Ga2Tl2SeTe3 (space group Fmm2, No. 42) by LDA (remark: doubtful: it includes the strain energy of another functional's geometry) → energy of formation -0.4 eV/atom
ZnGeP2 (space group Pmm2, No. 25) by HSE → theoretical band gap 1.0 eV; vs experimental value: ZnGeP2 (chalcopyrite, I-42d): band gap 2.2 eV (0 K, direct)
AlNa2H5 (space group P4/mmm, No. 123), +3.6% biaxial strain in the (110) plane by SevenNet-0 (machine-learned potential) → volume 12 Å³/atom
TiTaP (space group Pnma, No. 62) by GGA-PBEsol → volume 15 Å³/atom
C2N2S3 (space group Pnma, No. 62) by r²SCAN+D3(BJ) → volume 19 Å³/atom; vs experimental value: volume 20.20 Å³/atom (diffraction)
C6H14P4O4Te2 (space group P-1) by mBJ → mean electron mass 0.91 m_e
SnBa2Sb2 (space group Immm, No. 71), on the lattice of Ba2SnBi2 by HSE → density of states within about 0.2 eV of the Fermi level 0.310 states/eV per atom
Cr2Ta3 (space group I4/mmm, No. 139), +2.4% biaxial strain in the (001) plane by r²SCAN → density of states within about 0.2 eV of the Fermi level 1.108 states/eV per atom, energy relative to the unstrained cell 18.96 meV/atom, mean in-plane stress, positive in tension 8.101 GPa
CrHfN (space group P4/nmm, No. 129) by r²SCAN → density of states within about 0.2 eV of the Fermi level 0.491 states/eV per atom, elastic constant C11 520.7 GPa, elastic constant C12 183.6 GPa, elastic constant C13 140.3 GPa, elastic constant C33 434.4 GPa
CaCo2O3 (space group Cmmm) by r²SCAN → volume 12 Å³/atom
C6Al2Cl10N2S4 (space group P-1, No. 2), at 1.5 GPa by rVV10 → volume 20 Å³/atom; vs experimental value: C6Al2Cl10N2S4 (P-1) at ambient pressure: volume 22.63 Å³/atom (293 K, diffraction)
stannite ZnCu2GeSe4, +2.25% biaxial strain in the (110) plane by PET-OMat-S (machine-learned potential) → volume 23 Å³/atom; vs experimental value: unstrained ZnCu2GeSe4 (I-42m): volume 21.73 Å³/atom (diffraction)